When InP (F-43m) is measured, the highest zone-centre phonon is 304 cm⁻¹ (at room temperature, by Raman scattering, on a single crystal). With PET-OMat-S+D3(BJ) (machine-learned potential), we obtain for cubic InP in F-43m, cubic (uniaxial [111] strain of -2%) (remark: without LO-TO splitting) a top optical phonon of 302 cm⁻¹. With PBE, we obtain for rock-salt LiCl in Fm-3m a mean electron mass of 0.46 electron masses. With HSE06@PBE, we obtain for Na2HgO2 in I4/mmm (-4.5% biaxial strain in the (001) plane) a theoretical band gap of 2.92 eV. Calculations on half-Heusler HfPdSn with PBEsol yield a hole mass (harmonic mean over directions) of 0.505 m_e.